First-principles data

When Mo2GaB2 in I-4m2 is calculated with r²SCAN, the volume is 11.1 Å³/atom.

We ran r2SCAN+U on Ba₂Ni₈O₃₂SiSr₂V₇ in P1 and found that its volume is 11.9 Å³/atom.

We ran r²SCAN on Al₂BeMgN₆Si₂ in Cm and found that its volume is 9.8 Å³/atom.

When Ba₅CsKNb₈O₂₆ in Imm2 is calculated with r²SCAN, the volume is 15.3 Å³/atom.

When Cu₂S₆SiZn₃ in C2 is calculated with HSE06, the volume is 18.9 Å³/atom.

When AgNdO₆Ti₂ in Pmc2₁ is calculated with r²SCAN, the volume is 11.6 Å³/atom.

When MgNiO₈Ti₃ in R3̄m is calculated with r2SCAN+U, the volume is 11.4 Å³/atom.

When AlGa₃N₄ in Pmn2₁ is calculated with r²SCAN, the volume is 11.2 Å³/atom.

We ran r²SCAN on GaMn₂Ni₃ in C2/m and found that its volume is 12.2 Å³/atom.

We ran r2SCAN+D4 on PSb₇ in R3m and found that its volume is 29.6 Å³/atom.

When Li₂SiTe₄Zn in I4̄ is calculated with r2SCAN+rVV10, the volume is 28.8 Å³/atom.

When LaNaSe₂ in C2/m is calculated with r²SCAN, the volume is 28.4 Å³/atom.

We ran r2SCAN+U on Hg2Ti3Ta2O13 in C2/c and found that its volume is 12.5 Å³/atom.

We ran r²SCAN on Ge₂Sn in Imm2 and found that its volume is 26.7 Å³/atom.

We ran r²SCAN on Be₇HgTe₈ in P1 and found that its volume is 24.0 Å³/atom.

When C₁₂F₁₀ in Fdd2 is calculated with r2SCAN+rVV10, the volume is 11.7 Å³/atom.

We ran r²SCAN on SrMgSn2O6 in P42/nmc and found that its volume is 12.2 Å³/atom.

When Al₁₄Pd₃₂Ta₃TiZr₈ in Cmm2 is calculated with r²SCAN, the volume is 15.8 Å³/atom.

When Lu6Nb3C8 in P-31m is calculated with r²SCAN, the volume is 13.9 Å³/atom.

In experiments on BaBi2Mg2 (P-3m1), the volume is 33.63 Å³/atom (diffraction). When BaBi₂Mg₂ in R3̄m is calculated with HSE06+D3, the volume is 32.9 Å³/atom.

We ran HSE06 on CuGa₃P₂Se₂ in P4̄m2 and found that its volume is 21.2 Å³/atom.

We ran r²SCAN on Ho2MgHfO6 in P21/c and found that its volume is 11.9 Å³/atom.

When CuSbSc in P3m1 is calculated with r²SCAN, the volume is 19.4 Å³/atom.

We ran r²SCAN on TiNbO3(PO4) in P1 and found that its volume is 11.4 Å³/atom.